How well do first-principles methods describe SmAg2In (Fm-3m)?

Volume. In the lab it is 21.45 Å³/atom (diffraction). Calculations give 21.69 Å³/atom with r²SCAN.